Y3Rh2PdIn3(10-10) (space group P-62m), 6.5-Å-thick slab by rev-vdW-DF2 -> density of electronic states g(E) within roughly 0.2 eV on either side of the Fermi level 0.710 states/eV per atom
Sb2SeTe2 (space group Pnma), neutral Sb_{Se} defect, 40-atom simulation cell by DFT-r2SCAN -> computed highest occupied to lowest unoccupied eigenvalue gap 0.108 eV
Ir2Rh3NiPt (space group P-1) by DFT-HSE06 -> volume per atom 13.5 Å^3/atom
FeCo5(010) (space group Cmmm), 15.8-Å-thick slab by DFT-PBEsol (remark: doubtful) -> spin polarisation of the electronic states near the Fermi level -65.21 %
CaLa2P(11-20) (space group R-3m), 8.0-Å-thick slab by r2SCAN+SOC -> computed VBM–CBM gap 0.00 eV
HfTaSe3Te (space group P3m1), I_{Te} defect, on 1 of 4 sublattice sites by rVV10 -> substitution energy -0.85 eV
V3NiIr2 (space group C2/m) by SevenNet-0 (machine-learned potential) (remark: doubtful: it relaxed to a cell whose proportions differ from the given one's by over 8%) -> incompressibility 206 GPa
MnZnGa2 (space group P4/mmm), Re substituting for Mn, 1 in 8 by rev-vdW-DF2 -> density of electronic states g(E) within roughly 0.4 eV on either side of the Fermi level 0.408 states/eV per atom, spin polarisation of the electronic states near the Fermi level -4.05 %, total spin moment per cell 2.113 Bohr magnetons, highest spin magnetic moment among all atomic sites 2.902 Bohr magnetons
BeZn2Te3 (space group P3m1), (11-20) surface, 8.4 Å film by DFT-HSE06 -> electron affinity 2.97 eV
Rb4OBr2 (space group I4/mmm) by DFT-HSE06 -> volume per atom 37.3 Å^3/atom; vs experimental value: volume = 36.52 Å³/atom (diffraction)
CaO2(100) (space group Pna21), 7.0-Å-thick slab by DFT-HSE06 -> mean nearest-neighbour distance 1.739 angstrom, distance between the top and bottom atomic planes of the slab 5.275 angstrom, minimum interatomic distance 1.453 angstrom
In2GaP2As (space group P-3m1), Sn substituting for As, 1 in 4 by PET-OMat-S (machine-learned potential) -> substitution energy 0.19 eV
MgYCu (space group P-62m) by DFT-PBEsol -> ΔHf -0.20 eV atom⁻¹
Ag3Zn6Ga2BO12 (space group I222) by MACE-MPA-0 (machine-learned potential) -> VRH shear modulus G 35.36 GPa, Hill-averaged Young's modulus 96.60 GPa, ω_max(Γ) of the simulation cell 791.1 1/cm, AgZn2BO4–AgZn2GaO4 mixing energy (I-42m endmembers as reference) 8.050 meV atom⁻¹, Poisson's ratio (Hill) 0.366, polycrystalline longitudinal elastic wave velocity vl 5.314 km/s
CaPdRhGe2 (space group I-4m2) by DFT-HSE06 -> density of electronic states g(E) within roughly 0.4 eV on either side of the Fermi level 0.413 states/eV per atom
Lu2Ge2O7 (space group C2/m) by r2SCAN+rVV10 -> computed largest energy gap near the Fermi level 4.456 eV, computed highest occupied to lowest unoccupied eigenvalue gap 4.456 eV
CsRbHgF6 (space group P3m1), neutral H_{i} defect, 27-atom simulation cell by M11-L (remark: doubtful: the cells may differ in a second way, such as a distortion that only some of them made, so their differences needn't come from the stated change) -> density of electronic states g(E) within roughly 0.4 eV on either side of the Fermi level 0.408 states/eV per atom
full-Heusler Ba2AuSb(110), 8.6-Å-thick slab by DFT-HSE06 -> computed direct gap Eg,dir 0.781 eV
NbV2B6 (space group R-3m) by DFT-r2SCAN -> volume per atom 8.3 Å^3/atom
SrPb2Ti3O9 (space group Pm), neutral V_{Pb} defect (site 1 of 2), 30-atom simulation cell by DFT-PBEsol (remark: doubtful) -> computed largest energy gap near the Fermi level 0.890 eV
Mg2Rh2Zn(101) (space group P4/mbm), 13.2-Å-thick slab by HSE12s -> workfunction 3.80 eV
Cs2PdH2(001) (space group Pnnm), 10.8-Å-thick slab by DFT-HSE06 -> computed direct gap Eg,dir 2.346 eV
ordered SnS0.75Se1.25 (space group P3m1), P_{Se} defect (site 2 of 5), on 1 of 15 sublattice sites by rev-vdW-DF2 (remark: doubtful) -> total spin moment per cell 0.104 Bohr magnetons, highest spin magnetic moment among all atomic sites 0.020 Bohr magnetons
BaRhIrSn2 (space group P4/nmm), Ag_{Rh} defect, 10% Ag substitution by DFT-PBEsol -> density of electronic states g(E) within roughly 0.4 eV on either side of the Fermi level 0.674 states/eV per atom